DFT results

crystal; space group; system; functional; remark; result; observed
Pd5MnCd4; P4/mmm, No. 123; nonmagnetic calculation; r²SCAN; doubtful: it includes the strain energy of another functional's geometry; energy relative to the FM-initialized state 2658 meV per Mn atom; -
SbAs7O12; P1, No. 1; -; PBEsol+D3; -; theoretical minimum direct band gap 2.534 eV; -
PdFe2Ti3; P4/mmm, No. 123; -; r²SCAN; -; heat of formation -0.32 eV per atom; -
C2Cl2FNS; P212121, No. 19; (001) plane strained biaxially by +3.6%, remaining dimensions unchanged; rVV10; -; CBM effective mass 2.80 m0; -
Ni8Co4Fe; C2/m, No. 12; pressurized to 4 GPa; MEAM (force field); -; volume per atom 10.9 A^3/atom; -
Fe3WSi2; P4/mmm, No. 123; pressurized to 6 GPa; vdW-DF2; -; DOS near EF (about ±0.2 eV) 0.464 states/eV per atom; -
Li4BaSb2; R-3m, No. 166; strained +2.25% in shear between [0001] and [11-20]; HSE; -; "theoretical minimum direct band gap 1.662 eV; median optical transition energy E_med 3.901 eV"; -
CsNiRhCl6; P-31m; -; DFT-LDA; -; magnetic moment 0.22 Bohr magnetons per atom; -
Au12Sn3Sb; Fmm2; -; r²SCAN; -; DOS near EF (about ±0.4 eV) 0.258 states/eV per atom; -
Pt10PbGe; Pmmm; -; PET-MAD-S 1.6 (machine-learned potential); -; heat of formation -0.10 eV per atom; -
IrW3; Pm-3n, No. 223; -; SOGGA; -; wavenumber of the lowest-lying optical phonon at the Brillouin zone centre (negative if imaginary) 96.62 1/cm; -
S; P21/c, No. 14; pressurized to 1.5 GPa; MACE-MPA-0+D3(BJ) (machine-learned potential); -; volume per atom 23.7 A^3/atom; S (Fddd) at ambient pressure: volume = 26.15 Å³/atom (293 K, diffraction)